First-principles data

According to r²SCAN, Sr₂Si₅N₈ (space group Pmn2₁) has a volume of 12 Å³/atom.
At the r²SCAN level, Sr₃(BO₃)P (space group P6₃/mmc) shows a volume of 19 Å³/atom. As measured, it has a volume of 19.02 Å³/atom (diffraction).
According to r²SCAN, Ba₄Pb₃O₁₀ (space group Cmce) has a volume of 17 Å³/atom.
According to r²SCAN, Ru2OsIr3Be2 (space group P4/mmm) has a volume of 12 Å³/atom.
At the optB86b-vdW level, pilsenite (Bi₄Te₃) shows a volume of 34 Å³/atom. As measured, it has a volume of 34.22 Å³/atom (diffraction).
At the r²SCAN level, Na₂AsH (space group Cmcm) shows a volume of 22 Å³/atom.
At the r2SCAN+rVV10 level, AgAuBr₄ (space group Ibam) shows a volume of 30 Å³/atom.
According to r²SCAN, Ca₂CuZn (space group Amm2) has a volume of 25 Å³/atom.
At the BEEF-vdW level, CaRhP (space group Pnma) shows a volume of 18 Å³/atom.
At the r2SCAN+rVV10 level, ICl (space group P2₁/c) shows a volume of 33 Å³/atom. Experiment gives ICl (P21/c) a volume of 35.72 Å³/atom (diffraction).
According to r²SCAN, NaCrSe₂ (space group R3̄m) has a volume of 21 Å³/atom. In experiments on it, the volume is 20.34 Å³/atom (4 K, diffraction).
At the r²SCAN level, Li₂Si(CN₂)₃ (space group P6₃/mcm) shows a volume of 10 Å³/atom.
At the r²SCAN level, Y₂Ni₂Ga (space group Immm) shows a volume of 18 Å³/atom.
According to r²SCAN, MgPb₃ (space group Pm3̄m) has a volume of 29 Å³/atom.
At the r²SCAN level, Li₃IrSn (space group R3m) shows a volume of 16 Å³/atom.
According to r2SCAN+rVV10, Bi₂InS₄Cl (space group C2/m) has a volume of 25 Å³/atom.